DFT (PBEsol) gives hexagonal TiSiC2 [P6_3mc, hexagonal] (ε_[0001] = +1.6%, uniaxial) a volume of 11.7 Å³/atom.

DFT (PBE) predicts that PtLiAu2 [P2/m] has a volume of 16.4 Å³/atom.

DFT (PBE) predicts that tetragonal SrCaRu2O6 (strontium calcium ruthenium oxide) [I-42m, tetragonal] (+1% (001) biaxial strain) has a volume of 12.2 Å³/atom.

EAM (force field) gives cubic Fe-Co compound Fe5Co3 [Im-3m, cubic] (+1.6% (001) biaxial strain) a volume of 11.5 Å³/atom.

PBE+U gives trigonal MnSb2O6 [P321, trigonal] a volume of 12.3 Å³/atom. As measured, MnSb2O6 (P321) has a volume of 11.75 Å³/atom (diffraction).

DFT (r2SCAN) gives hexagonal Ti2Ta3NbN6 (titanium tantalum niobium nitride) [P-6m2, hexagonal] a volume of 10.3 Å³/atom.

DFT (PBE) gives TaW7 [C2/m] a volume of 16.2 Å³/atom.

DFT (PBEsol) predicts that orthorhombic Ga3AlP4 (gallium aluminum phosphide) [Amm2, orthorhombic] (P = 6 GPa) has a volume of 19.0 Å³/atom.

PET-MAD-S 1.6 (machine-learned potential) gives hexagonal In-Sn compound In7Sn [P-6m2, hexagonal] a volume of 26.2 Å³/atom.

DFT (r2SCAN) gives Ge5Si [P-3m1] a volume of 22.3 Å³/atom.

DFT (PBEsol) predicts that B20 FeSi has a volume of 10.7 Å³/atom.

DFT-LDA predicts that Fe6ZnSi [P2/m] has a volume of 11.0 Å³/atom.

MACE-MPA-0 (machine-learned potential) predicts that trigonal Sn2GeSi [P3m1, trigonal] (P = 4.5 GPa) has a volume of 26.4 Å³/atom.

DFT (PBEsol) gives 2H delafossite GaCuO2 a volume of 11.0 Å³/atom. When GaCuO2 (R-3m) is measured, the volume is 11.32 Å³/atom (diffraction).

DFT (PBEsol) gives orthorhombic Au-Cu-Sn compound AuCuSn2 [Pmma, orthorhombic] a volume of 20.6 Å³/atom.

PET-MAD-S 1.6 (machine-learned potential) gives W2TiGeSi5 [I4mm] a volume of 13.8 Å³/atom.

MACE-MPA-0 (machine-learned potential) predicts that Ca8ZnCdO10 [R-3m] has a volume of 13.6 Å³/atom.

rev-vdW-DF2 predicts that MgSnO2 [P4mm] (at 2 GPa) has a volume of 16.3 Å³/atom.

DFT (PBE) gives hexagonal W-Rh compound WRh3 [P6_3/mmc, hexagonal] a volume of 14.4 Å³/atom. As measured, it has a volume of 14.00 Å³/atom (diffraction).

DFT (PBEsol) gives rock-salt LiCl [Fm-3m] (-2% biaxial strain in the (001) plane) a volume of 15.8 Å³/atom. In experiments on unstrained LiCl (Fm-3m), the volume is 17.00 Å³/atom (diffraction).

DFT (PBE) gives hexagonal Tl-Bi compound TlBi2 [P6/mmm, hexagonal] a volume of 32.7 Å³/atom.

DFT (PBEsol) gives tetragonal LiMgSb (lithium magnesium antimonide) [P4/nmm, tetragonal] a volume of 21.1 Å³/atom.

PET-MAD-S 1.6 (machine-learned potential) gives NiMoSi [P-62m] (at 3 GPa) a volume of 12.8 Å³/atom.

PET-MAD-S 1.6 (machine-learned potential) predicts that zinc-blende InN has a volume of 15.6 Å³/atom. In experiments on InN (P63mc), the volume is 15.39 Å³/atom (diffraction).